First-principles data

GeSb₂Se₄ in R3m, no. 160, two-dimensional crystal, 2 layers by rev-vdW-DF2 (remark: doubtful) => work function Φ 5.8 eV
Zr₅Al₂C₃ in R3̄m, no. 166, N substituting for C (NC) (site 1 of 2), 1 in 9 by r2SCAN+rVV10 => substitution energy -2.1 eV
AgMg₂GaS₄ in Pmn2₁, no. 31, Li substituting for Ag (LiAg), 1 in 4 by GGA-PBEsol => substitution energy -2.0 eV
Sb4SeTe5, neutral Te vacancy (site 1 of 3) in a sheet, 20-atom cell, from the pure elements by PBEsol+D3(BJ) (remark: doubtful: it includes the strain energy of another functional's geometry) => formation energy 1.6 eV
ScNbSiGe in Pmc2₁, no. 26, (010) facet, 15.5 Å film by GGA-PBEsol => γ_surf 2.4 J m⁻²
ordered Ge₀.₇₅Si₀.₂₅ in P3m1, no. 156, neutral Si vacancy (VSi) (site 1 of 3), 36-atom cell, Si-rich by optB88-vdW (remark: doubtful: it includes the strain energy of another functional's geometry) => formation energy 2.3 eV
ZrSSe in P3m1, no. 156, two-dimensional crystal, 2 layers by PBE+D3(BJ) (remark: doubtful) => electron affinity (EA) 5.2 eV
Ga₃AlP₂As₂ in Cm, no. 8, (010) facet, 5.9 Å film by GGA-PBE => electron affinity (EA) 5.0 eV
cubic aluminium phosphide, (110) facet, 5.8 Å film by rSCAN (remark: doubtful: it includes the strain energy of another functional's geometry) => γ_surf 1.1 J m⁻²
TaWN₂ in P6̄m2, no. 187, neutral W vacancy (VW), 36-atom cell, from the pure elements by PW91 (remark: doubtful: it includes the strain energy of another functional's geometry) => formation energy -2.5 eV
A15 trichromium silicide, Ga substituting for Si (GaSi), 1 in 8 by r2SCAN+rVV10 => DOS near EF (about ±0.4 eV) 0.643 states/eV per atom
HfNBr (hafnium nitride bromide) in Pmmn, no. 59 by PBE+D3(BJ) => cell length a 3.553 Å, unit cell dimension b 4.104 Å, lattice parameter c 8.624 Å, mass density 7.194 g/cc, mean nearest-neighbour (NN) spacing 2.326 Å, average layer-to-layer distance 8.624 Å [lab value: a = 3.561, b = 4.117, c = 8.644 Å (diffraction, on the paper's own axes)]
HgSbS₃ in P1̄, no. 2, two-dimensional crystal, 1 layer by PBE+D3(BJ) => cleaving energy 0.3 J m⁻²
CsCl-type NiGa, Pb substituting for Ga (PbGa), 1 in 16 by SevenNet-0 (machine-learned potential) => substitution energy 2.0 eV
HfTiSn₂S₅Se₃ in Pm, no. 6 by r2SCAN+D3(BJ) => mean Ti–neighbor distance (6 nearest neighbors) 2.527 Å, mean Hf–neighbor distance (6 nearest neighbors) 2.569 Å
HfSiC2 in R3m, Y substituting for Hf, under +2.25% of biaxial strain in the (0001) plane (on the ordered crystal's own axes), 1 in 7 by GGA-PBE (remark: doubtful) => total magnetization of the cell 0.999 Bohr magnetons
TaTi2Se6, P substituting for Se (next to 3 Ti) in a sheet, 16.7% P by r²SCAN => DOS near EF (about ±0.4 eV) 0.200 states/eV per atom
Cd2SiGeO6 in R-3 by GGA-PBE => electron effective mass 0.20 m_0
L11 NiCu, (101̄0) facet, 4.4 Å film by GGA-PBE => mean nearest-neighbour (NN) spacing 2.409 Å, z_max − z_min of the slab's atomic positions 3.430 Å, separation of the closest pair of atoms 2.368 Å
SrCu₂O₃ in Pmmn, no. 59, N substituting for O (NO) (6-fold site), 16.7% N by GGA-PBE => cell length a 4.085 Å, unit cell dimension b 11.07 Å, lattice parameter c 3.809 Å, average bond length at the dopant site (2 nearest neighbors) 1.831 Å, relative variation of the volume per atom 4.155 %
ordered Ta₀.₅Nb₀.₅C in R3̄m, no. 166, neutral Nb on the Ta site (NbTa), 28-atom cell, from the pure elements by LDA => formation energy 0.1 eV
NbOSe in P63mc, sheet, 2 layers by PBE+D3(BJ) => DOS near EF (about ±0.2 eV) 1.222 states/eV per atom
Hf₂SnSiO₈ in P1̄, no. 2 by GGA-PBEsol => volume 11 Å³ per atom
FeSb2 in Pnnm by GGA-PBE => net magnetic moment μ 0.3 μ_B/atom